Calculated properties

## Ag₂Ga₂SeSTe₂ (space group C2), -0.5% biaxial strain in the (001) plane
HSE06 results
lowest zone-center optical phonon frequency (negative if imaginary): 28.66 1/cm

## anticotunnite lithium oxide, -2.4% biaxial strain in the (001) plane
r2SCAN+D3(BJ)-ATM results
lowest zone-center optical phonon frequency (negative if imaginary): 163.9 1/cm
orientationally averaged electronic relative permittivity εr,∞: 2.859
n∞ (orientational average): 1.691
measured: unstrained Li2O (Fm-3m): electronic permittivity = 2.68 (infrared reflectivity), refractive index = 1.644 (at 589.3 nm, 293 K)

## LuScTe₂BrCl (space group Pmm2), +1.5% biaxial strain in the (001) plane
r2SCAN+D3(BJ) results
lowest zone-center optical phonon frequency (negative if imaginary): 52.31 1/cm

## TiTaNbAl (space group F4̄3m), on the lattice of TiTaMoAl
PET-OMAD-S (machine-learned potential) results
lowest zone-center optical phonon frequency (negative if imaginary): 162.0 1/cm

## InSnCu₄ (space group F4̄3m)
HSE06 results
lowest zone-center optical phonon frequency (negative if imaginary): 61.09 1/cm

## AlGa3Se4 (space group C2)
PBEsol results
lowest zone-center optical phonon frequency (negative if imaginary): -71.22 1/cm
orientationally averaged electronic relative permittivity εr,∞: 11.10
n∞ (orientational average): 3.331

## V6Pd2CuAu (space group Amm2), -3% uniaxial strain along [001], other dimensions held
PBEsol results
lowest zone-center optical phonon frequency (negative if imaginary): 68.81 1/cm

## BaMg₂Sb₂ (space group C2/c)
r²SCAN results
lowest zone-center optical phonon frequency (negative if imaginary): 45.79 1/cm
κl,avg (300 K): 0.855 W/mK
average lattice thermal conductivity of the isotopically pure crystal at 300 K: 0.860 W/mK

## LiVI₃ (space group P6₃/mmc)
MACE-MPA-0 (machine-learned potential) results
remark: not the ground state
lowest zone-center optical phonon frequency (negative if imaginary): -214.6 1/cm

## Nb₂Ni₃ (space group Immm)
PBEsol results
lowest zone-center optical phonon frequency (negative if imaginary): 93.24 1/cm

## CaAl2O4 (space group P21/m), +0.8% biaxial strain in the (001) plane
PBEsol results
lowest zone-center optical phonon frequency (negative if imaginary): 145.8 1/cm

## Li2Nb2Se3Te (space group P3m1)
LDA results
lowest zone-center optical phonon frequency (negative if imaginary): 44.41 1/cm

## Ti₂Nb₅ (space group R3̄m)
HSE06 results
lowest zone-center optical phonon frequency (negative if imaginary): 42.79 1/cm

## ZrIrCuZn (space group I4̄m2)
PET-OMat-S (machine-learned potential) results
lowest zone-center optical phonon frequency (negative if imaginary): 122.3 1/cm

## CsGeSbBr₆ (space group P312)
PBEsol results
lowest zone-center optical phonon frequency (negative if imaginary): 14.24 1/cm
orientationally averaged electronic relative permittivity εr,∞: 3.941
n∞ (orientational average): 1.985
birefringence Δn (ne − no): -0.316

## LiScNiPb (space group F4̄3m)
r²SCAN results
lowest zone-center optical phonon frequency (negative if imaginary): 147.8 1/cm
birefringence Δn (ne − no): 0.000

## BaIrGeO₆ (space group P312)
PBEsol results
remark: not the ground state; doubtful
lowest zone-center optical phonon frequency (negative if imaginary): 85.37 1/cm

## InAlB₂P₄ (space group Pmm2), at 7.5 GPa
LDA results
lowest zone-center optical phonon frequency (negative if imaginary): 77.01 1/cm

## TiMoGeC₃ (space group P3m1), -0.8% biaxial strain in the (0001) plane
PBEsol results
lowest zone-center optical phonon frequency (negative if imaginary): 59.83 1/cm

## KScSe₂ (space group R3̄m), on the lattice of KScS2
r²SCAN results
lowest zone-center optical phonon frequency (negative if imaginary): 144.8 1/cm
orientationally averaged electronic relative permittivity εr,∞: 6.213
n∞ (orientational average): 2.493
birefringence Δn (ne − no): -0.451

## InBNP (space group R3m)
r²SCAN results
lowest zone-center optical phonon frequency (negative if imaginary): 146.9 1/cm

## MgCd₄Se₅ (space group I4̄m2)
PBEsol results
lowest zone-center optical phonon frequency (negative if imaginary): 34.15 1/cm

## ZrRuRhGa (space group F4̄3m)
BEEF-vdW results
lowest zone-center optical phonon frequency (negative if imaginary): 176.2 1/cm

## In₄P₂AsSb (space group P3m1)
PET-OMat-S (machine-learned potential) results
lowest zone-center optical phonon frequency (negative if imaginary): 26.81 1/cm

## BaPt₂In₂ (space group I4/mmm), at 3 GPa
r²SCAN results
lowest zone-center optical phonon frequency (negative if imaginary): 75.41 1/cm

## La₂MgZnN (space group P4/mmm), at 1.5 GPa
HISS results
lowest zone-center optical phonon frequency (negative if imaginary): -104.7 1/cm

## MoPt₂ (space group Immm), -1.5% uniaxial strain along [100]
BEEF-vdW results
lowest zone-center optical phonon frequency (negative if imaginary): 103.6 1/cm

## GaAlN₂ (space group P3m1)
r²SCAN results
lowest zone-center optical phonon frequency (negative if imaginary): 193.9 1/cm
κph(300 K) perpendicular to the c axis: 217.2 W/mK

## Sc2Ru3Pt (space group R-3m)
SevenNet-0 (machine-learned potential) results
lowest zone-center optical phonon frequency (negative if imaginary): 43.83 1/cm

## Na₆OS₂ (space group P3̄m1)
SevenNet-l3i5+D3(BJ) (machine-learned potential) results
lowest zone-center optical phonon frequency (negative if imaginary): -77.27 1/cm

## In₄As₃Sb (space group Pmm2)
PET-MAD-S 1.6 (machine-learned potential) results
lowest zone-center optical phonon frequency (negative if imaginary): 44.18 1/cm

## Pd3In (space group Pm-3m), +1.6% uniaxial strain along [110], other dimensions held
WC results
lowest zone-center optical phonon frequency (negative if imaginary): 116.6 1/cm